{"compound": "Ge₃MnTe₄", "space_group": "P3m1", "method": "r2SCAN+rVV10", "highest magnetic moment on any atom [μ_B]": 4.41, "μ_0M [T]": 0.00, "E(lowest non-FM order) − E(FM) [meV per magnetic atom]": -60}
{"compound": "V2CuSi2", "space_group": "Immm", "method": "r2SCAN", "highest magnetic moment on any atom [μ_B]": 0.91, "μ_0M [T]": 0.00, "absolute value of the spin polarization at E_F [%]": 0.0, "E(lowest non-FM order) − E(FM) [meV per magnetic atom]": -28}
{"compound": "Mo₃S₁₀Ti₂", "space_group": "Cm", "method": "r2SCAN", "remark": "the magnetic order is undecided", "highest magnetic moment on any atom [μ_B]": 0.20, "μ_0M [T]": 0.05, "absolute value of the spin polarization at E_F [%]": 24, "E(lowest non-FM order) − E(FM) [meV per magnetic atom]": -1}
{"compound": "antiperovskite Fe₃NRh", "space_group": "Pm3̄m", "method": "r2SCAN", "highest magnetic moment on any atom [μ_B]": 2.74, "μ_0M [T]": 1.98, "absolute value of the spin polarization at E_F [%]": 78, "E(lowest non-FM order) − E(FM) [meV per magnetic atom]": 87, "experiment": "net moment 1.66 μB/atom (from the saturation magnetisation)"}
{"compound": "CoLi₂Si", "space_group": "F4̄3m", "method": "r2SCAN", "highest magnetic moment on any atom [μ_B]": 0.98, "μ_0M [T]": 0.00, "absolute value of the spin polarization at E_F [%]": 0.0, "E(lowest non-FM order) − E(FM) [meV per magnetic atom]": -17}
{"compound": "BaK₃MgSn", "space_group": "P3m1", "method": "r2SCAN", "highest magnetic moment on any atom [μ_B]": 0.09, "μ_0M [T]": 0.01, "absolute value of the spin polarization at E_F [%]": 7}
{"compound": "As₂CoTi", "space_group": "P3̄m1", "method": "r2SCAN", "highest magnetic moment on any atom [μ_B]": 0.77, "μ_0M [T]": 0.23, "absolute value of the spin polarization at E_F [%]": 62, "E(lowest non-FM order) − E(FM) [meV per magnetic atom]": 17}
{"compound": "RhIrO4", "space_group": "Cmmm", "method": "r2SCAN", "remark": "the magnetic order is undecided", "highest magnetic moment on any atom [μ_B]": 0.16, "μ_0M [T]": 0.08, "absolute value of the spin polarization at E_F [%]": 27, "E(lowest non-FM order) − E(FM) [meV per magnetic atom]": 3.1}
{"compound": "AlCl₂La₃", "space_group": "P4/mmm", "method": "r2SCAN+rVV10", "highest magnetic moment on any atom [μ_B]": 0.06, "μ_0M [T]": 0.03, "absolute value of the spin polarization at E_F [%]": 4, "E(lowest non-FM order) − E(FM) [meV per magnetic atom]": 10.5}
{"compound": "rock-salt manganese mononitride", "method": "r2SCAN", "highest magnetic moment on any atom [μ_B]": 3.30, "μ_0M [T]": 0.00, "absolute value of the spin polarization at E_F [%]": 0.0, "E(lowest non-FM order) − E(FM) [meV per magnetic atom]": -121, "experiment": "MnN (θ, tetragonally distorted rocksalt, I4/mmm): ordered moment 3.3 μB (for Mn, 298 K, neutron powder diffraction)"}
{"compound": "BrMn₂Sb", "space_group": "R3̄m", "method": "r2SCAN+rVV10", "highest magnetic moment on any atom [μ_B]": 4.30, "μ_0M [T]": 0.00, "E(lowest non-FM order) − E(FM) [meV per magnetic atom]": -92}
{"compound": "BaCrTe₂", "space_group": "Pmmn", "method": "r2SCAN+rVV10", "highest magnetic moment on any atom [μ_B]": 3.67, "μ_0M [T]": 0.35, "absolute value of the spin polarization at E_F [%]": 100, "E(lowest non-FM order) − E(FM) [meV per magnetic atom]": 6}
{"compound": "vanadium monoarsenide (VAs)", "space_group": "P6₃/mmc", "method": "r2SCAN+rVV10", "highest magnetic moment on any atom [μ_B]": 1.53, "μ_0M [T]": 0.00, "absolute value of the spin polarization at E_F [%]": 0.0}
{"compound": "YPaIr2Ge4", "space_group": "Immm", "method": "r2SCAN", "highest magnetic moment on any atom [μ_B]": 0.63, "μ_0M [T]": 0.00, "absolute value of the spin polarization at E_F [%]": 0.0, "E(lowest non-FM order) − E(FM) [meV per magnetic atom]": -12.4}
{"compound": "Mg₂S₃Sc", "space_group": "C2/m", "method": "r2SCAN", "highest magnetic moment on any atom [μ_B]": 0.34, "μ_0M [T]": 0.00, "absolute value of the spin polarization at E_F [%]": 0.0, "E(lowest non-FM order) − E(FM) [meV per magnetic atom]": -10.7}
{"compound": "C15b Laves phase CaMgNi₄", "method": "r2SCAN", "highest magnetic moment on any atom [μ_B]": 0.39, "μ_0M [T]": 0.19, "absolute value of the spin polarization at E_F [%]": 46, "E(lowest non-FM order) − E(FM) [meV per magnetic atom]": 9}